DFT results

formula	space group	case	functional	remark	result	observed
intermetallic MgAuAg$_{3}$	Cmcm, no. 63	-	EAM (force field)	doubtful: it relaxed to a cell whose proportions differ from the given one's by over 8%; without LO-TO splitting	highest zone-center phonon 292 cm⁻¹	-
AgNCO	Cmcm, no. 63	Cu incorporated on the Ag sublattice, x_Cu = 12.5%	HSE06+D3	-	calculated widest gap near the Fermi level 3.472 eV; calculated gap between filled and empty levels 3.472 eV	undoped AgNCO (Cmcm): optical gap = 4.0 eV (optical)
NaSr4B3N6	Im-3m	neutral B-on-N antisite, 28-atom cell, from the pure elements	DFT-HSE06	doubtful: it includes the strain energy of another functional's geometry	formation energy 5.41 eV	-
ordered Mg$_{0.375}$Cd$_{0.625}$Te	Pm, no. 6	-	DFT-r2SCAN	-	lattice constant a 7.989 Å; lattice constant b 4.618 Å; lattice constant c 15.28 Å	-
ordered Cs$_{0.5}$Rb$_{0.5}$CdSb	P4mm, no. 99	-	mBEEF	-	density of states within about 0.4 eV of the Fermi level 0.121 states/eV per atom	-
Hf3Ir2RhAl3	P-62m	(10-10) surface, 6.2 Å film	r²SCAN+rVV10	-	work function 3.91 eV	-
ordered Hg$_{0.5}$Zn$_{0.5}$Te	P1, no. 1	Al incorporated on the Zn sublattice (site 1 of 3), sublattice concentration 1/6	DFT-r2SCAN	doubtful	substitution energy 0.79 eV	-
intermetallic Sr$_{3}$Cu$_{4}$Al$_{2}$	C2/m, no. 12	-	SG4	doubtful: it includes the strain energy of another functional's geometry	formation energy -0.13 eV per atom	-
cubic NdPd3S4	Pm-3n, cubic	neutral Nd vacancy, 32 atoms per supercell, pure elements as reference	vdW-DF2	doubtful: it includes the strain energy of another functional's geometry	formation energy 8.01 eV	-
Ir$_{2}$Cu$_{2}$S$_{5}$O	P1, no. 1	-	DFT-PBEsol	-	volume 15.7 Å³ per atom	-
intermetallic CrRu$_{2}$(001) surface	C2/m, no. 12	18.1 Å thick film	DFT-PBEsol	-	work function 4.97 eV	-
titanium arsenide (TiAs)	P2$_{1}$3, no. 198	(001)-oriented surface, 10.0 Å thick film	r²SCAN+SOC	-	work function 4.30 eV	-
intermetallic V$_{2}$CuNi$_{5}$	Cmmm, no. 65	-	DFT-PBEsol	doubtful: it relaxed to a cell whose proportions differ from the given one's by over 8%	calculated band gap 0.00 eV	-
strontium copper nickel fluoride (SrCuNiF$_{6}$)	C2, no. 5	(100)-oriented surface, 5.4 Å thick film	DFT-HSE06	-	electron affinity 3.96 eV	-
lead cobalt fluoride (PbCo$_{2}$F$_{6}$)	P$\bar{3}$1m, no. 162	neutral Pb antisite on the Co site, 27-atom simulation cell	DFT-r2SCAN	doubtful: the result may owe much to the strain of another method's geometry	calculated widest gap near the Fermi level 1.272 eV; calculated gap between filled and empty levels 1.272 eV	-
Ru	-	substitutional Mn, sublattice concentration 1/36	DFT-HSE06	-	substitution energy 2.26 eV	-
intermetallic Ni$_{8}$AgCu$_{3}$Sn$_{4}$	P4/mmm, no. 123	-	HISS	-	density of states within about 0.4 eV of the Fermi level 0.325 states/eV per atom	-
intermetallic ScCuGa$_{2}$	P4/mmm, no. 123	Lu incorporated on the Sc sublattice, sublattice concentration 1/8	BEEF-vdW	-	density of states within about 0.4 eV of the Fermi level 0.509 states/eV per atom	-
PdSnSe4	-	neutral Se-on-Sn antisite in a sheet, 36-atom cell	DFT-HSE06	-	electron affinity 4.95 eV	-
HfPdAu2	Pmmn	(001) surface, 15.0 Å film	DFT-HSE06	-	work function 4.49 eV	-
barium copper cadmium sulfide (Ba$_{2}$Cu$_{2}$Cd$_{2}$S$_{5}$)	C2/m, no. 12	Ni incorporated on the Cu sublattice, sublattice concentration 1/6	DFT-r2SCAN	-	lattice constant a 14.74 Å; lattice constant b 4.106 Å; lattice constant c 9.163 Å; mean distance from the doped site to its 3 nearest neighbours 2.250 Å; change in volume per atom -0.320 %	-
FePO4	C2221	Al substituting for Fe, 1 in 4	PBEsol+SOC	not the ground state	net spin moment of the cell 14.99 μB; largest spin moment on one atom 3.956 μB; largest orbital moment on one atom, in size 0.015 μB	-
HfTi2Se	-	(110) film, about 10 Å thick (on the ordered crystal's own axes), with Mo for the outermost Ti	rev-vdW-DF2	-	density of states within about 0.2 eV of the Fermi level 0.866 states/eV per atom	-
xifengite (Fe$_{5}$Si$_{3}$)	-	-	PBEsol+DMFT	-	largest lasting moment of a d shell in the paramagnet 1.060 μB; largest instantaneous moment of a d shell 1.990 μB	-